Relaxed structures from a DFT study of Ta on Zr's site in PbZrO3 (Pbam)

They can include metastable forms and reference structures, such as a clean host or a free molecule. Learned potentials proposed many of the starting structures, and made any amorphous part.

A periodic cell (48 O, 16 Pb, 1 Ta and 15 Zr atoms, charge -4, net moment 1 μB), relaxed in HSE06:
80
Lattice="-5.9157 0 8.2202 5.9157 0 8.2202 0 11.8259 0" pbc="T T T"
O -0.081 3.111 1.708
O -0.064 8.916 1.726
O 0.151 5.938 1.911
Zr -1.38 7.314 2.07
O 0.131 0.18 2.219
O 1.08 4.248 4.038
Pb 1.157 1.411 4.065
O -1.26 1.81 4.08
O -1.478 7.537 4.097
Pb 1.909 7.54 4.14
O 1.297 10.128 4.081
Pb -1.788 4.305 4.186
Pb -1.239 10.232 4.487
O -2.92 11.799 5.906
O -0.035 11.799 5.864
O 2.97 0.045 5.991
O -2.912 5.905 6.001
Zr 4.378 1.549 6.148
O -2.89 2.983 6.113
Zr 1.48 4.433 6.121
O 2.859 6.048 6.055
O 2.855 8.824 6.143
O -2.981 8.909 6.081
Zr -4.386 10.384 6.138
Zr -1.55 1.487 6.209
Zr -4.447 4.434 6.229
O 0.095 5.998 6.155
Zr -1.437 7.278 6.197
O -0.169 9.037 6.227
Zr 1.599 10.4 6.157
O 0.136 2.848 6.44
O 2.955 2.98 6.43
Pb 1.74 7.211 8.006
O -1.3 1.095 8.215
O 4.611 1.258 8.204
Pb 1.243 1.655 8.179
O 1.64 4.749 8.227
O 4.171 7.381 8.209
O -1.594 7.552 8.242
Pb -1.214 10.102 8.219
Pb 4.778 10.051 8.167
O 1.255 10.489 8.217
O -4.657 10.612 8.186
Pb -4.811 1.569 8.33
O -4.156 4.5 8.367
Pb 4.25 4.349 8.526
Pb -4.237 7.232 8.625
Pb -1.51 4.32 8.758
O 0.252 2.769 9.945
O 3.019 3.017 10.076
Zr -1.628 1.533 10.21
O -3.106 8.759 10.236
O -0.272 9.139 10.175
Zr 4.33 1.437 10.275
O -3.618 2.392 10.307
Zr 1.341 4.573 10.319
O 0.636 6.545 10.329
Zr -1.274 7.269 10.253
O 2.825 8.738 10.315
Zr 1.564 10.335 10.255
Zr -4.36 10.368 10.271
O 2.924 0.009 10.43
Ta -4.367 4.309 10.353
O 3.208 5.728 10.401
O -3.154 6.075 10.399
O -2.805 11.657 10.433
O 0.01 0.054 10.655
Pb -1.667 4.399 11.886
Pb -1.189 10.381 12.099
Pb 1.091 1.452 12.265
O -1.323 1.898 12.261
O 1.606 4.33 12.335
O -1.538 7.525 12.302
Pb 1.846 7.569 12.285
O 1.258 10.017 12.308
O 0.029 0.087 13.995
Zr -1.35 7.297 14.369
O 0.111 5.973 14.513
O 0.091 2.929 14.62
O -0.136 8.982 14.611

A periodic cell (48 O, 16 Pb, 1 Ta and 15 Zr atoms, net moment 1 μB), relaxed in HSE06:
80
Lattice="-5.9157 0 8.2202 5.9157 0 8.2202 0 11.8259 0" pbc="T T T"
O 0.224 2.921 1.837
O -0.188 9.003 1.822
Ta 1.438 4.424 2.048
O 0.028 5.91 2.146
Zr -1.38 7.338 2.053
O 0.017 0.034 2.408
Pb 1.11 1.471 4.14
O -1.314 1.827 4.103
O 1.532 4.202 4.106
Pb -1.821 4.416 4.081
Pb 1.811 7.337 4.113
O -1.619 7.7 4.114
O 1.31 10.009 4.106
Pb -1.102 10.318 4.121
O -0.002 0.002 5.787
O -2.973 5.916 5.819
O 2.932 5.918 5.809
O -2.969 0.005 6.041
O 2.948 0.005 6.035
O -0.017 5.918 6.083
Zr -1.553 1.461 6.161
Zr 4.365 1.458 6.168
Zr 1.398 4.451 6.155
Zr -1.422 7.37 6.171
Zr -4.368 10.355 6.161
Zr 1.545 10.358 6.164
O 3.152 3.099 6.34
O 0.19 2.808 6.386
O -2.768 3.088 6.368
O -3.146 8.74 6.386
O 2.763 8.738 6.382
O -0.203 9.013 6.38
O -1.196 1.187 8.219
O 4.74 1.229 8.23
Pb -4.74 1.555 8.196
Pb 1.151 1.563 8.228
Pb -1.812 4.38 8.222
Pb 4.136 4.365 8.237
O -4.174 4.735 8.218
O 1.779 4.709 8.226
O -1.794 7.072 8.226
O 4.142 7.082 8.204
Pb -4.147 7.436 8.24
Pb 1.801 7.457 8.23
Pb 4.752 10.236 8.215
Pb -1.172 10.271 8.229
O 1.177 10.645 8.219
O -4.736 10.654 8.217
O -3.15 8.732 10.047
O -0.187 8.979 10.048
O 0.171 2.825 10.052
O -2.819 3.083 10.106
O 3.162 3.095 10.081
O 2.779 8.746 10.052
Zr 4.357 1.44 10.283
Zr -1.56 1.465 10.281
Zr 1.401 4.454 10.278
Zr -1.42 7.373 10.277
Zr -4.368 10.363 10.277
Zr 1.549 10.358 10.277
O 2.954 0.007 10.394
O -0.022 5.899 10.399
O -2.949 11.812 10.41
O -3.017 5.861 10.568
O 2.954 5.918 10.612
O -0.015 11.815 10.629
Pb 1.105 1.488 12.347
O -1.314 1.805 12.336
O 1.628 4.108 12.323
Pb 1.867 7.382 12.318
O -1.671 7.679 12.312
O 1.323 10.021 12.325
Pb -1.111 10.375 12.327
Pb -1.874 4.41 12.359
O -0.015 11.813 14.029
O -0.034 5.886 14.236
Zr 1.414 4.46 14.378
Zr -1.42 7.362 14.368
O 0.209 2.801 14.584
O -0.189 8.987 14.602

A periodic cell (48 O, 16 Pb, 1 Ta and 15 Zr atoms, charge +1), relaxed in DD-RSH-CAM with forces of up to 0.14 eV/Å left:
80
Lattice="-5.9157 0 8.2202 5.9157 0 8.2202 0 11.8259 0" pbc="T T T"
O 0.264 2.948 1.888
O -0.197 8.976 1.877
Ta 1.426 4.495 2.065
O 0.063 5.825 2.122
Zr -1.41 7.339 2.053
O 0.014 0.035 2.353
O 1.618 4.205 4.017
Pb 1.075 1.504 4.138
O -1.309 1.801 4.105
Pb -1.871 4.325 4.103
O -1.641 7.652 4.099
O 1.303 10.046 4.107
Pb -1.077 10.248 4.145
Pb 1.868 7.487 4.184
O 0.003 0.007 5.844
O -2.97 5.915 5.909
O 2.945 5.909 5.855
O -2.964 0.009 6.059
O 2.957 0.003 6.056
O 0.006 5.91 6.066
Zr -1.557 1.44 6.163
Zr 4.365 1.434 6.16
Zr 1.409 4.478 6.154
Zr -1.407 7.336 6.164
Zr -4.361 10.391 6.154
Zr 1.552 10.394 6.168
O 0.208 2.826 6.309
O 3.168 3.107 6.257
O -3.159 8.739 6.315
O 2.738 8.718 6.308
O -0.215 9.007 6.312
O -2.761 3.095 6.352
O -1.214 1.348 8.222
O 4.71 1.39 8.23
Pb -4.781 1.668 8.21
Pb 1.108 1.666 8.229
Pb -1.825 4.28 8.248
Pb 4.085 4.25 8.231
O 1.744 4.557 8.205
O -1.752 7.236 8.218
O 4.171 7.221 8.217
Pb 1.834 7.549 8.229
Pb -4.08 7.569 8.219
Pb 4.801 10.148 8.215
Pb -1.126 10.164 8.228
O -4.717 10.495 8.215
O 1.205 10.484 8.22
O -4.198 4.565 8.296
O 0.191 2.834 10.104
O -2.808 3.105 10.126
O 3.171 3.09 10.13
O -3.154 8.739 10.093
O 2.781 8.727 10.109
O -0.195 8.972 10.096
Zr -1.563 1.439 10.284
Zr 4.343 1.406 10.287
Zr 1.405 4.483 10.282
Zr -1.412 7.348 10.279
Zr -4.359 10.391 10.276
Zr 1.548 10.378 10.281
O 2.949 0.001 10.376
O -0.014 5.901 10.37
O -2.956 11.824 10.388
O -3.011 5.851 10.476
O 2.974 5.903 10.539
O -0.013 11.818 10.57
Pb 1.078 1.539 12.334
O -1.3 1.794 12.328
O 1.644 4.152 12.339
Pb 1.885 7.455 12.343
O -1.68 7.646 12.32
O 1.303 10.04 12.324
Pb -1.078 10.302 12.331
Pb -1.855 4.345 12.375
O -0.011 11.822 14.074
O -0.012 5.887 14.275
Zr 1.418 4.478 14.382
Zr -1.401 7.333 14.376
O -0.21 8.99 14.546
O 0.22 2.816 14.552

A periodic cell (48 O, 16 Pb, 1 Ta and 15 Zr atoms, net moment 1 μB), relaxed in DD-RSH-CAM with forces of up to 0.12 eV/Å left:
80
Lattice="-5.9157 0 8.2202 5.9157 0 8.2202 0 11.8259 0" pbc="T T T"
O 0.241 2.932 1.959
O 0.044 5.789 1.995
O -0.166 8.942 1.998
Ta 1.47 4.48 2.05
Zr -1.37 7.324 2.085
O -0.018 11.818 2.351
O 1.58 4.427 4.007
O -1.309 1.777 4.097
Pb -1.802 4.106 4.122
O -1.785 7.365 4.086
O 1.297 10.044 4.088
Pb -1.034 10.348 4.108
Pb 1.131 1.517 4.219
Pb 1.639 7.57 4.313
O 0.01 0.004 5.776
O 2.967 0.003 6.044
O 3.12 3.047 5.975
O -2.97 0.021 6.058
O 2.904 5.951 6.096
Zr -1.313 7.344 6.086
O 2.806 8.781 6.055
Zr -1.536 1.419 6.187
Zr 4.365 1.434 6.184
O 0.242 2.772 6.198
O -2.708 3.113 6.162
Zr 1.461 4.471 6.156
O -3.178 8.719 6.176
Zr -4.367 10.415 6.195
Zr 1.554 10.377 6.199
O -0.21 9.041 6.289
O -0.139 5.705 6.353
O -2.951 5.882 6.434
Pb -1.731 4.545 7.987
Pb -3.985 7.469 8.08
O -1.233 1.451 8.213
O 4.673 1.516 8.22
Pb -4.755 1.829 8.248
O 1.708 4.194 8.193
O -1.632 7.498 8.174
O 4.292 7.576 8.225
Pb 4.766 9.966 8.244
O -4.702 10.387 8.213
O 1.315 10.395 8.216
Pb 1.121 1.779 8.266
O -4.298 4.226 8.271
Pb -1.191 9.96 8.299
Pb 4.102 4.361 8.491
Pb 1.762 7.48 8.544
O 2.986 5.882 9.977
O -0.106 8.905 10.049
O -2.997 5.827 10.091
O 0.034 5.944 10.126
O -2.998 8.849 10.081
O 0.177 2.861 10.173
O -2.995 0.035 10.33
Zr -1.568 1.412 10.259
Zr 4.386 1.37 10.277
O 3.211 3.118 10.263
Zr 1.368 4.48 10.297
Zr -1.48 7.351 10.339
O 2.749 8.69 10.255
Zr -4.325 10.364 10.262
Zr 1.497 10.436 10.274
O 2.962 0.001 10.381
O -2.863 3.071 10.39
O 0.007 0.019 10.485
O -1.257 1.761 12.312
Pb -1.832 4.092 12.307
O 1.691 4.4 12.328
O -1.258 7.58 12.334
O 1.278 10.035 12.331
Pb 1.067 1.466 12.408
Pb 1.745 7.697 12.361
Pb -1.163 10.143 12.542
O 0.006 0.012 14.053
O 0.24 2.797 14.419
Zr 1.399 4.492 14.379
Zr -1.451 7.289 14.376
O 0.024 5.917 14.464
O -0.243 9.065 14.468

A periodic cell (48 O, 16 Pb, 1 Ta and 15 Zr atoms, charge -1), relaxed in DD-RSH-CAM:
80
Lattice="-5.9157 0 8.2202 5.9157 0 8.2202 0 11.8259 0" pbc="T T T"
O -0.18 8.961 1.916
O 0.249 2.88 2.019
Ta 1.421 4.461 2.029
O 0.035 5.763 2.001
Zr -1.366 7.297 2.082
O -0.004 11.813 2.43
O 1.605 4.407 4.033
Pb 1.084 1.459 4.123
O -1.269 1.764 4.104
Pb -1.871 4.09 4.084
O -1.683 7.479 4.092
O 1.36 10.016 4.107
Pb -1.043 10.327 4.083
Pb 1.8 7.526 4.222
O -0.011 11.789 5.769
O -2.958 0.001 6.055
O 2.944 0.019 6.07
O -2.823 3.037 6.054
O 3.18 3.114 6.126
Zr 1.371 4.458 6.138
Zr -1.365 7.358 6.086
Zr -1.565 1.448 6.184
Zr 4.38 1.429 6.186
O 0.225 2.761 6.21
Zr -4.364 10.405 6.179
Zr 1.546 10.401 6.186
O 2.927 5.878 6.307
O -3.049 5.965 6.287
O -3.112 8.769 6.31
O 2.791 8.754 6.29
O -0.14 5.756 6.354
O -0.199 8.995 6.365
Pb 4.246 4.627 7.855
Pb -4.013 7.498 8.098
O -1.217 1.376 8.214
O 4.708 1.41 8.236
Pb -4.762 1.82 8.193
Pb 1.151 1.83 8.234
O 1.559 4.21 8.196
O -1.681 7.277 8.242
O 4.266 7.402 8.217
Pb 4.774 9.964 8.207
O -4.705 10.488 8.216
O 1.229 10.483 8.229
O -4.369 4.246 8.299
Pb -1.538 4.859 8.34
Pb 1.92 7.493 8.268
Pb -1.163 10.023 8.262
O -0.149 5.779 10.096
O -3.085 8.785 10.069
O -0.202 8.982 10.099
Zr -1.576 1.46 10.236
O 0.178 2.791 10.211
O -3.016 5.781 10.164
O 2.904 5.946 10.171
O 2.781 8.752 10.168
Zr 4.349 1.43 10.258
O -2.855 3.055 10.35
Zr 1.436 4.512 10.257
Zr -4.349 10.377 10.253
Zr 1.553 10.389 10.255
O 2.955 0.003 10.399
O 3.088 3.02 10.407
O -2.944 11.813 10.381
Zr -1.507 7.397 10.486
O -0.027 11.801 10.661
Pb 1.082 1.593 12.261
O -1.308 1.779 12.329
Pb -1.858 4.129 12.279
O 1.562 4.4 12.334
O -0.662 7.454 12.325
Pb 1.734 7.605 12.281
O 1.308 9.993 12.33
Pb -1.067 10.419 12.306
O -0.03 11.794 14.013
Zr -1.443 7.389 14.186
Zr 1.451 4.499 14.386
O 0.186 2.804 14.513
O -0.167 5.746 14.55
O -0.166 8.97 14.577

A periodic cell (48 O, 16 Pb, 1 Ta and 15 Zr atoms, charge -2, net moment 1 μB), relaxed in DD-RSH-CAM with forces of up to 0.13 eV/Å left:
80
Lattice="-5.9157 0 8.2202 5.9157 0 8.2202 0 11.8259 0" pbc="T T T"
O 0.205 2.88 2.047
Ta 1.407 4.435 2.039
O 0.018 5.775 1.999
O -0.186 8.962 1.952
Zr -1.4 7.295 2.081
O -0.009 0.001 2.427
O 1.575 4.465 4.024
Pb -1.033 10.304 4.022
Pb 1.076 1.447 4.13
O -1.315 1.751 4.113
Pb -1.83 4.079 4.091
O -1.66 7.385 4.105
O 1.33 10.072 4.087
Pb 1.845 7.383 4.175
O -0.004 11.793 5.781
O -2.959 0.003 6.114
O 2.935 0.013 6.068
Zr 4.353 1.458 6.138
Zr 1.382 4.425 6.116
Zr -1.377 7.365 6.107
Zr 1.558 10.381 6.141
Zr -1.562 1.425 6.205
O 0.216 2.766 6.199
O -2.773 3.066 6.163
O 2.82 8.722 6.157
Zr -4.376 10.409 6.199
O 3.121 3.084 6.257
O -3.104 8.725 6.282
O -0.159 8.948 6.337
O -0.152 5.736 6.356
O -3.016 5.884 6.439
O 2.873 5.903 6.485
Pb 4.024 4.456 8.057
Pb -1.723 4.769 8.132
Pb -4.005 7.5 8.139
O -1.198 1.401 8.229
O 4.71 1.453 8.227
Pb -4.771 1.786 8.17
O 1.541 4.202 8.235
Pb 1.924 7.417 8.168
O 4.274 7.507 8.208
Pb 4.801 9.955 8.206
O -4.679 10.488 8.246
O 1.29 10.454 8.187
Pb 1.13 1.772 8.251
O -4.452 4.221 8.263
O -1.648 7.323 8.266
Pb -1.126 10.002 8.271
O 2.913 5.903 10.05
O -3.066 5.785 10.075
O -3.053 8.829 10.07
O -0.151 8.989 10.054
Zr 4.356 1.427 10.241
O 0.212 2.748 10.249
O -2.945 3.039 10.232
Zr 1.562 10.372 10.22
Zr -1.626 1.542 10.27
O 3.123 3.049 10.325
Zr 1.4 4.487 10.296
O 2.799 8.726 10.26
Zr -4.324 10.39 10.258
O -2.946 0.013 10.356
O -0.158 5.781 10.403
O 2.973 11.822 10.366
Zr -1.512 7.407 10.499
O 0.03 11.779 10.582
Pb 1.049 1.505 12.214
O -1.315 1.533 12.318
O 1.72 4.368 12.341
Pb -1.632 4.708 12.259
Pb 1.679 7.716 12.28
O -0.73 7.928 12.349
O 1.35 10.04 12.338
Pb -1.087 10.452 12.266
O -0.018 11.748 14.114
Zr -1.408 7.395 14.218
O -0.148 5.763 14.296
O 0.214 2.751 14.442
Zr 1.403 4.445 14.374
O -0.076 8.919 14.676

A periodic cell (48 O, 16 Pb, 1 Ta and 15 Zr atoms, charge -3), relaxed in DD-RSH-CAM with forces of up to 0.15 eV/Å left:
80
Lattice="-5.9157 0 8.2202 5.9157 0 8.2202 0 11.8259 0" pbc="T T T"
O 0.194 2.902 1.873
O -0.251 9.096 2.012
Zr -1.307 7.337 2.132
O 0.182 5.932 2.236
O 0.024 0.073 2.346
Ta 1.573 4.429 2.391
Pb 1.405 7.076 4.024
Pb 1.104 1.371 4.113
O -1.316 1.771 4.122
O 0.758 3.855 4.093
Pb -1.687 4.076 4.088
O -1.859 7.474 4.116
O 1.316 10.291 4.12
Pb -1.027 10.351 4.146
O 0.005 0.05 5.881
Zr 1.49 4.423 5.961
O 0.113 5.986 5.99
Zr -1.353 7.356 6.121
O -2.918 11.787 6.081
O 2.994 11.786 6.103
Zr -1.535 1.428 6.22
Zr 4.362 1.43 6.171
O 3.049 2.987 6.179
O -2.795 3.088 6.207
O -3.228 8.693 6.213
O 2.861 8.778 6.244
O -0.249 9.092 6.193
Zr 1.607 10.327 6.167
Zr -4.39 10.445 6.204
O 0.131 2.857 6.405
O 3.135 5.791 6.379
O -2.892 5.917 6.481
Pb -4.159 7.343 7.909
O 4.631 1.429 8.209
Pb 1.157 1.891 8.175
O 1.677 4.277 8.188
Pb -1.941 4.401 8.19
Pb 4.012 4.4 8.221
O -1.514 7.607 8.179
Pb -1.153 10.031 8.213
Pb 4.754 10.013 8.234
O -4.699 10.376 8.228
O 1.204 10.376 8.226
O -1.264 1.364 8.25
Pb -4.709 1.945 8.339
O -4.239 4.314 8.323
O 4.41 7.593 8.284
Pb 1.851 7.363 8.509
O 3.048 5.912 9.992
O -2.794 5.746 10.094
O 0.191 6.092 10.103
Zr 4.395 1.432 10.23
O -2.933 2.929 10.191
O 0.157 2.885 10.168
O 2.709 8.704 10.233
O -0.212 9.056 10.229
Zr -1.574 1.408 10.277
O 3.147 3.096 10.292
Zr 1.396 4.485 10.314
Zr -1.452 7.365 10.274
O -3.088 8.736 10.257
Zr -4.324 10.309 10.286
Zr 1.542 10.445 10.252
O -2.908 11.747 10.361
O 2.992 11.812 10.361
O 0.047 0.039 10.629
Pb 1.014 1.511 12.321
O -1.304 1.76 12.324
Pb -1.892 4.455 12.287
O 1.675 4.467 12.343
O -1.452 7.476 12.331
Pb 1.747 7.71 12.322
O 1.339 10.048 12.331
Pb -1.103 10.172 12.324
O 0.042 0.041 14.031
Zr 1.385 4.474 14.357
Zr -1.463 7.364 14.372
O 0.156 2.895 14.513
O -0.198 9.051 14.455
O 0.2 6.105 14.593

A periodic cell (48 O, 16 Pb, 1 Ta and 15 Zr atoms, charge -4, net moment 1 μB), relaxed in DD-RSH-CAM with forces of up to 0.12 eV/Å left:
80
Lattice="-5.9157 0 8.2202 5.9157 0 8.2202 0 11.8259 0" pbc="T T T"
O -0.084 3.108 1.791
O -0.063 8.909 1.77
O 0.148 5.928 1.905
Zr -1.393 7.328 2.091
O 0.152 0.218 2.156
Pb 1.159 1.494 4.017
O 1.183 4.262 4.024
O -1.262 1.758 4.077
O -1.525 7.467 4.101
Pb 1.905 7.687 4.149
O 1.317 10.14 4.079
Pb -1.839 4.206 4.214
Pb -1.288 10.221 4.558
O -2.925 11.802 5.93
O -0.051 11.768 5.914
O 2.999 0.006 6.023
O -2.856 2.997 6.04
O -2.971 8.933 6.023
Zr 1.481 4.426 6.14
O -2.923 5.908 6.093
O 2.786 8.776 6.092
Zr -4.396 10.404 6.14
Zr -1.542 1.475 6.218
Zr 4.365 1.55 6.166
Zr -4.449 4.426 6.248
O 0.126 6.018 6.192
O 2.888 6.027 6.212
Zr -1.431 7.242 6.205
O -0.181 9.016 6.188
Zr 1.586 10.439 6.16
O 2.921 2.934 6.315
O 0.112 2.859 6.396
Pb 1.808 7.221 7.955
O -1.299 1.184 8.217
O 4.612 1.395 8.208
Pb 1.201 1.758 8.201
O 1.619 4.583 8.224
O 4.248 7.52 8.186
O -1.581 7.638 8.231
Pb 4.778 9.938 8.158
Pb -1.176 10.048 8.224
O 1.268 10.396 8.211
O -4.647 10.513 8.175
O -4.348 4.349 8.313
Pb -4.83 1.649 8.402
Pb 4.279 4.337 8.619
Pb -4.218 7.321 8.641
Pb -1.495 4.38 8.924
O 0.248 2.783 9.987
Zr -1.632 1.535 10.216
O 3.06 3.034 10.152
O 3.204 5.761 10.219
O -3.14 6.011 10.169
Zr -1.244 7.26 10.238
O -0.261 9.122 10.19
Zr 4.304 1.413 10.284
Ta -4.391 4.354 10.334
Zr 1.344 4.609 10.313
O -3.148 8.742 10.259
O 2.851 8.751 10.337
Zr 1.573 10.325 10.251
Zr -4.374 10.399 10.264
O -3.616 2.431 10.353
O 0.645 6.551 10.393
O -2.835 11.682 10.395
O 2.92 11.823 10.376
O -0.016 0.044 10.648
Pb -1.592 4.374 12.04
Pb -1.133 10.42 12.112
Pb 1.046 1.508 12.318
O -1.351 1.868 12.255
O 1.679 4.389 12.312
O -1.602 7.387 12.27
O 1.267 10.04 12.293
Pb 1.851 7.596 12.354
O 0.018 0.058 13.966
Zr -1.337 7.27 14.344
O 0.107 5.96 14.449
O 0.132 2.866 14.451
O -0.15 8.974 14.52

A periodic cell (48 O, 16 Pb, 1 Ta and 15 Zr atoms, net moment 1 μB), relaxed in DD-RSH-CAM with forces of up to 0.16 eV/Å left:
80
Lattice="-5.9157 0 8.2202 5.9157 0 8.2202 0 11.8259 0" pbc="T T T"
O 0.256 2.921 1.878
O -0.207 9.004 1.873
Ta 1.444 4.45 2.05
O 0.024 5.911 2.139
Zr -1.369 7.31 2.058
O 0.017 0.033 2.356
Pb 1.077 1.527 4.144
O -1.292 1.804 4.103
O 1.581 4.205 4.109
Pb -1.859 4.341 4.071
Pb 1.848 7.413 4.123
O -1.64 7.686 4.112
O 1.291 10.034 4.106
Pb -1.075 10.245 4.128
O 0.002 0.004 5.834
O -2.971 5.919 5.868
O 2.934 5.922 5.866
O -2.971 0.004 6.063
O 2.947 0.003 6.056
O -0.015 5.915 6.099
Zr -1.556 1.43 6.161
Zr 4.36 1.431 6.164
Zr 1.396 4.477 6.153
Zr -1.423 7.344 6.169
Zr -4.369 10.379 6.164
Zr 1.548 10.381 6.161
O 0.206 2.808 6.338
O -2.75 3.079 6.328
O 3.174 3.097 6.295
O -3.168 8.741 6.336
O 2.744 8.736 6.336
O -0.226 9.014 6.329
O -1.208 1.306 8.216
O 4.726 1.362 8.229
Pb -4.779 1.654 8.195
Pb 1.115 1.663 8.227
Pb -1.855 4.286 8.214
Pb 4.09 4.265 8.241
O -4.183 4.616 8.211
O 1.761 4.572 8.226
O -1.78 7.201 8.225
O 4.165 7.219 8.21
Pb -4.108 7.52 8.242
Pb 1.849 7.554 8.236
Pb 4.79 10.139 8.217
Pb -1.137 10.174 8.23
O -4.725 10.523 8.218
O 1.185 10.517 8.216
O 0.198 2.821 10.102
O -2.802 3.089 10.129
O 3.194 3.098 10.132
O -3.176 8.725 10.092
O 2.752 8.75 10.098
O -0.212 8.977 10.093
Zr -1.564 1.44 10.276
Zr 4.362 1.409 10.284
Zr 1.395 4.483 10.281
Zr -1.42 7.346 10.281
Zr -4.366 10.387 10.278
Zr 1.544 10.39 10.278
O 2.952 0.01 10.371
O -0.019 5.905 10.375
O -2.952 11.816 10.386
O -3.022 5.86 10.514
O 2.959 5.916 10.557
O -0.025 11.817 10.579
O -1.308 1.784 12.332
O 1.648 4.13 12.322
Pb 1.904 7.457 12.31
O -1.693 7.655 12.316
O 1.299 10.048 12.326
Pb -1.076 10.312 12.33
Pb 1.069 1.561 12.353
Pb -1.911 4.338 12.375
O -0.015 11.816 14.078
O -0.028 5.89 14.254
Zr 1.415 4.489 14.378
Zr -1.415 7.337 14.368
O 0.226 2.803 14.538
O -0.214 8.991 14.552

A periodic cell (48 O, 16 Pb and 16 Zr atoms), relaxed in HSE06 with forces of up to 0.13 eV/Å left:
80
Lattice="-5.9157 0 8.2202 5.9157 0 8.2202 0 11.8259 0" pbc="T T T"
O -0.191 8.99 1.848
O 0.209 2.802 1.856
Zr 1.41 4.447 2.054
Zr -1.413 7.361 2.058
O 0.002 5.899 2.194
O -0.005 11.808 2.432
Pb -1.84 4.364 4.028
Pb 1.85 7.418 4.033
Pb 1.118 1.493 4.126
O -1.316 1.812 4.115
O 1.636 4.091 4.11
O -1.637 7.718 4.119
O 1.326 9.992 4.115
Pb -1.106 10.336 4.092
O -2.976 5.928 5.843
O -0.011 11.802 5.824
O 2.963 5.893 5.852
O -2.96 0 6.044
O 2.947 0.006 6.04
O -0.006 5.89 6.077
Zr -1.544 1.446 6.162
Zr 4.379 1.448 6.154
Zr 1.416 4.459 6.152
Zr -1.402 7.351 6.158
Zr -4.363 10.363 6.155
Zr 1.553 10.361 6.157
O 0.204 2.801 6.37
O -2.77 3.075 6.398
O 3.147 3.069 6.383
O -3.121 8.748 6.396
O 2.804 8.753 6.421
O -0.161 8.973 6.418
O -1.177 1.204 8.226
O 4.728 1.189 8.226
Pb -4.744 1.567 8.191
Pb 1.174 1.569 8.186
Pb -1.79 4.341 8.202
Pb 4.133 4.353 8.187
O -4.139 4.704 8.227
O 1.778 4.666 8.227
O -1.768 7.105 8.229
O 4.16 7.073 8.226
Pb -4.117 7.476 8.186
Pb 1.8 7.476 8.196
Pb -1.158 10.24 8.19
Pb 4.755 10.24 8.189
O -4.718 10.621 8.227
O 1.192 10.646 8.225
O 2.787 8.742 10.036
O 0.224 2.786 10.097
O -2.751 3.088 10.074
O 3.19 3.111 10.119
O -3.165 8.706 10.105
O -0.182 8.989 10.05
Zr -1.545 1.445 10.273
Zr 4.382 1.442 10.269
Zr 1.415 4.45 10.272
Zr -1.397 7.359 10.272
Zr -4.372 10.369 10.273
Zr 1.555 10.358 10.275
O 2.948 0.007 10.423
O -0.003 5.892 10.419
O -2.953 11.814 10.425
O -2.955 5.9 10.629
O 2.944 5.918 10.639
O -0.006 11.805 10.651
Pb 1.124 1.489 12.28
O -1.318 1.802 12.331
O 1.65 4.091 12.335
Pb -1.838 4.423 12.308
Pb 1.848 7.374 12.343
O -1.64 7.696 12.329
O 1.331 10.003 12.33
Pb -1.107 10.356 12.309
O -0.011 11.794 14.052
O -0.005 5.892 14.25
Zr 1.42 4.45 14.377
Zr -1.413 7.352 14.375
O 0.185 2.821 14.623
O -0.159 8.962 14.631

A periodic cell (48 O, 16 Pb and 16 Zr atoms), relaxed in DD-RSH-CAM with forces of up to 0.11 eV/Å left:
80
Lattice="-5.9157 0 8.2202 5.9157 0 8.2202 0 11.8259 0" pbc="T T T"
O 0.204 2.834 1.971
O -0.035 5.873 1.977
O -0.227 8.997 2.029
Zr 1.414 4.481 2.09
Zr -1.396 7.338 2.093
O -0.016 11.802 2.347
O -1.304 1.752 4.111
O 1.716 4.393 4.105
O -1.735 7.4 4.113
Pb 1.84 7.747 4.147
O 1.286 10.084 4.099
Pb -1.062 10.336 4.087
Pb -1.793 4.085 4.171
Pb 1.113 1.53 4.263
O 0.01 0.009 5.833
O 2.806 8.794 6.033
O 2.97 11.811 6.048
O -2.966 0.009 6.096
O 3.147 3.044 6.073
O -2.739 3.087 6.113
Zr -1.389 7.323 6.146
O -3.192 8.721 6.146
Zr -1.55 1.425 6.198
Zr 4.366 1.434 6.206
O 0.24 2.795 6.174
Zr 1.439 4.514 6.169
O -0.021 5.882 6.2
O -0.201 8.996 6.212
Zr -4.356 10.403 6.199
Zr 1.54 10.384 6.196
O 2.968 5.899 6.353
O -2.967 5.927 6.475
Pb -4.027 7.385 8.145
O -1.226 1.493 8.219
O 4.676 1.475 8.227
Pb 1.144 1.824 8.246
O -4.256 4.158 8.217
O 1.661 4.172 8.219
O -1.665 7.649 8.205
O 4.27 7.653 8.225
Pb -1.141 9.987 8.244
Pb 4.752 9.982 8.246
O -4.698 10.326 8.218
O 1.259 10.35 8.219
Pb -4.759 1.825 8.28
Pb -1.864 4.387 8.328
Pb 4.063 4.37 8.412
Pb 1.809 7.442 8.475
O -2.944 5.889 9.945
O 2.954 5.913 9.929
O 0.2 2.849 10.214
O 0.038 5.947 10.154
O -0.172 8.956 10.151
O -2.973 0.009 10.298
Zr -1.543 1.395 10.271
Zr 4.391 1.391 10.281
O -2.734 3.093 10.28
O 3.199 3.117 10.277
Zr 1.394 4.471 10.318
Zr -1.432 7.348 10.301
O -3.148 8.744 10.335
O 2.708 8.695 10.277
Zr -4.356 10.398 10.256
Zr 1.503 10.435 10.284
O 2.971 11.807 10.367
O 0.019 0.023 10.527
O -1.292 1.735 12.324
O 1.733 4.43 12.331
O -1.68 7.4 12.329
O 1.311 10.065 12.336
Pb 1.071 1.489 12.406
Pb -1.823 4.077 12.373
Pb 1.799 7.73 12.382
Pb -1.144 10.249 12.554
O -0.006 11.812 14.042
O 0.218 2.806 14.396
Zr 1.421 4.483 14.377
Zr -1.447 7.279 14.401
O -0.237 9.027 14.392
O 0.044 5.939 14.457
